{"formula": "ZrNbCN(11-20) surface", "sg": "R3m", "case": "8.0 Å film", "xc": "DFT (PBEsol)", "remark": "doubtful", "DOS within ~0.2 eV of EF [states/eV per atom]": 0.404}
{"formula": "carbon", "case": "2D sheet", "xc": "r2SCAN+rVV10", "remark": "doubtful", "work function φ [eV]": 4.31}
{"formula": "MgCdCl4", "sg": "C2/m", "xc": "PET-OMAD-S+D3(BJ) (machine-learned potential)", "average volume per atom [Å^3/atom]": 22.2}
{"formula": "HfTi2N3", "sg": "P-3m1", "xc": "DFT (PBE)", "ΔHf [eV atom⁻¹]": -1.72}
{"formula": "Ti2S3Se", "sg": "Cm", "case": "2D sheet, 1 layer", "xc": "PBE+D3(BJ)", "cleavage energy Ecl [J/m²]": 0.50}
{"formula": "InGaSb2(11-20) surface", "sg": "P3m1", "case": "4.5 Å film", "xc": "DFT-LDA", "E_surf [J/m²]": 0.44}
{"formula": "HfTiS4", "sg": "P3m1", "case": "vanadium substituting for Ti, 1 in 4", "xc": "SevenNet-l3i5+D3(BJ) (machine-learned potential)", "substitution energy E_sub [eV]": 1.75}
{"formula": "Nb2MoCN2", "sg": "P-6m2", "case": "(11-20) surface, 5.9 Å film", "xc": "DFT (PBE)", "DOS within ~0.2 eV of EF [states/eV per atom]": 0.653}
{"formula": "TiCo", "sg": "Pm-3m", "xc": "DFT (PBEsol)", "magnetic moment per atom [μ_B/atom]": 0.32}
{"formula": "BiInAsSb", "sg": "R3m", "case": "(11-20) surface, 6.2 Å film", "xc": "DFT (PBEsol)", "theoretical energy gap [eV]": 0.00}
{"formula": "lithium zinc nitride", "sg": "F-43m", "experiment": "band gap 1.98 eV (photoacoustic spectroscopy)", "xc": "HSE06@PBE", "theoretical direct gap Eg,dir [eV]": 1.923}
{"formula": "Mg3Cd3Zn6Se11S", "sg": "P31m", "xc": "PET-MAD-S 1.6 (machine-learned potential)", "bulk elastic modulus [GPa]": 53}
{"formula": "rock-salt sodium fluoride", "sg": "Fm-3m", "case": "K substituting for Na, 1 in 16", "experiment": "undoped NaF (Fm-3m): band gap 11.5 eV (approximate value)", "xc": "HSE06@PBE", "theoretical largest Eg near the Fermi energy [eV]": 8.356, "theoretical ε(lowest unoccupied) − ε(highest occupied) [eV]": 8.356}
{"formula": "CdHg5S6", "sg": "Pm", "xc": "DFT (PBE)", "theoretical energy gap [eV]": 0.00}
{"formula": "hafnium titanate(100) surface", "sg": "C2/m", "case": "10.3 Å film", "xc": "DFT (PBE)", "IP [eV]": 6.04}
{"formula": "Hf2SnGeO8", "sg": "Immm", "case": "neutral O vacancy (next to 1 Ge, 1 Hf and 1 Sn), 36-atom cell, from the pure elements", "xc": "r2SCAN meta-GGA", "E_form [eV]": 4.73}